Q: What does PBEsol give for cadmium gallate (CdGa₂O₄) in R3m?
A: The magnetic moment is 0.0 μ_B/atom.

Q: What does B3LYP give for Ge₃Se₄Sr in R3m?
A: The cell volume per atom is 29 A^3/atom.

Task: estimate the r²SCANh result for PbZrO3 in Amm2.
Answer: formation energy -2.7 eV atom⁻¹

Q: What does r²SCAN give for copper dialuminide (CuAl₂) in Immm?
A: The B0 is 112 GPa.
As measured, CuAl2 (I4/mcm) has a bulk modulus of 117 GPa (powder, equation of state fit).

Q: What does DD-RSH-CAM with spin-orbit coupling give for AgBiHg₂O₁₂Ti₄ in Immm?
A: The calculated Eg^dir − Eg (DD-RSH-CAM) is 0.00 eV.

Task: estimate the r²SCAN result for Li5Pd4As in P4/m.
Answer: cell volume per atom 14 A^3/atom

Q: What does Boltzmann equation in r²SCAN+U give for Tl2Ni2O7 in Fd-3m (temperature: 300)?
A: The average lattice thermal conductivity at room temperature from the Boltzmann transport equation with r2SCAN+U is 5.70 W/(m·K), the κ_lat along the lowest-conductivity axis (T = 300 K, BTE, r²SCAN+U) is 5.70 W/(m·K), the κ_lat anisotropy ratio (max/min) at room temperature from BTE calculations using r2SCAN with a Hubbard U correction is 1.00, the mean fractional linewidth ⟨Γ/ω⟩ at room temperature from the r2SCAN+U phonon Boltzmann equation is 1.82 % and the proportion of κ_lat due to intermode phonon tunnelling at room temperature (Boltzmann transport, r²SCAN+U) is 9.91 %.

Task: estimate the r²SCAN+rVV10 result for CdInRbSe₃ in C2/c.
Answer: magnetic moment 0.0 μ_B/atom

Task: estimate the G₀W₀@r²SCAN result for Cs₂MgSi₂Ti in P4̄m2.
Answer: onset of fast impact ionization (II) by conduction electrons in one-shot GW 2.2 eV, calculated Eg (G0W0, as used in the ionization rates) 0.64 eV, fast impact ionisation onset E_onset for holes (G₀W₀) 1.7 eV and G0W0 electron lifetime at 15 eV above the CBM 0.46 fs

Task: estimate the HSE06 result for BaMgS₄Si in Ama2.
Answer: calculated direct band gap 4.36 eV

Task: estimate the r²SCAN result for Be₂Ni₂Si₄Y₃ in Immm.
Answer: cell volume per atom 16 A^3/atom

Q: What does r²SCAN+D4 give for silicon monosulfide (SiS) in Pnma?
A: The calculated band gap is 0.0 eV.

Q: What does r²SCAN give for Ba₄Nb₃O₁₀ in I4/mmm?
A: The cell volume per atom is 15 A^3/atom.

Task: estimate the r²SCAN+U result for CuZnVO4 in Imma.
Answer: calculated direct band gap 0.86 eV

Task: estimate the rev-vdW-DF2 result for germanium diselenide (GeSe₂) in R3̄m.
Answer: formation energy -0.1 eV atom⁻¹
Experiment gives GeSe2 (phase not stated) a formation enthalpy of -93.2 kJ/mol, or -0.322 eV/atom (single crystal, 298.15 K, mean of two discrepant calorimetric methods, uncertainty 12 kJ/mol, fluorine combustion).

Task: estimate the r²SCAN result for MgZnAl2Sb2Te2 in P3m1.
Answer: mass density 4.61 g/cm^3, signed distance to the hull of all other phases (positive above) 176 meV atom⁻¹, cohesive energy (E_coh) 2.87 eV atom⁻¹ and density of states at the Fermi level 0.17 per eV per atom

Q: What does HSE06 give for As₃GaO₁₂TiTl₂ in P2₁3?
A: The calculated direct band gap is 4.11 eV.

Q: What does r²SCAN give for lithium bismuthate (LiBiO₃) in R3̄?
A: The ε∞ is 4.49, the lowest optical phonon frequency ω_opt(Γ) is 91 cm⁻¹ and the highest optical phonon frequency for q → 0 including the nonanalytic term is 599 cm⁻¹.

Task: estimate the r²SCAN result for Cu₃O₈Ta₂ in P1̄.
Answer: B0 126 GPa

Task: estimate the r²SCAN result for FMoO₅V in P2₁.
Answer: calculated direct band gap 1.94 eV

Task: estimate the r²SCAN+rVV10 result for BiLa₂Te₃ in Pccm.
Answer: cell volume per atom 32 A^3/atom

Task: estimate the r²SCAN result for a (130)-oriented LaLiMg₂ surface in Cmcm.
Answer: E_surf 0.8 J/m^2

Q: What does Boltzmann equation in PET-MAD, on a structure that the potential relaxed and DFT didn't give for Ca₃Mg₂N₂O₂ in R3̄m (temperature: 300, grain: 20)?
A: The mean LTC in 20 nm grains at room temperature from Boltzmann transport calculations using a machine-learned force field is 5.42 W/(m·K).

Task: estimate the HSEsol result for cadmium silicon phosphide (CdSiP₂) in Pca2₁.
Answer: formation energy -0.3 eV atom⁻¹
As measured, CdSiP2 (I-42d) has a formation enthalpy of -108.8 kJ/mol.

Task: estimate the r²SCAN result for B₆Be₄O₁₂S in R3c.
Answer: formation energy -2.5 eV atom⁻¹

Q: What does r²SCAN give for NSc₂ in R3̄m?
A: The formation energy is -1.4 eV atom⁻¹.

Q: What does r²SCAN give for Be₃N₄W in P4̄3m (temperature: 300)?
A: The lattice thermal conductivity along the c axis at room temperature (BTE, r2SCAN) is 54.47 W/(m·K).

Task: estimate the r²SCAN result for a (0001)-oriented Al₃GaO₁₁PbPt₂ surface in P6₃mc (remark: may be polar).
Answer: E_surf 1.1 J/m^2

Q: What does HSE06 with spin-orbit coupling where it matters, over all directions give for InSiPS in Pmn21?
A: The conduction-band effective mass is 0.39 m_0.

Q: What does r²SCAN give for Cl₂S₄Sc₅ in P3m1?
A: The B0 is 40 GPa.

Q: What does the Boltzmann equation for a metal (on r²SCAN's electron-phonon coupling, with PBEsol's spin-orbit correction) give for Al₆LuY in P4/mmm (spin-orbit: if heavy)?
A: The phonon contribution to the electrical resistivity at room temperature is 8.14 μΩ·cm, the lowest principal value of ρe-ph at room temperature from r2SCAN with any correction for spin-orbit interaction is 8.08 μΩ·cm, the maximum-to-minimum directional resistivity ratio from r2SCAN with any spin-orbit coupling correction is 1.02, the electron λ_mfp (300 K, r2SCAN, any SOC correction applied) is 18.2 nm, the Drude relaxation time at room temperature (r2SCAN, with any spin-orbit correction) is 16.9 fs and the ρ(300 K) for 8 nm × 8 nm wire (r2SCAN, SOC-corrected where applicable) is 28.6 μΩ·cm.

Task: estimate the r²SCAN+rVV10 result for Bi₃Pb in R3̄m.
Answer: shear elastic modulus 10 GPa and modulus of elasticity 28 GPa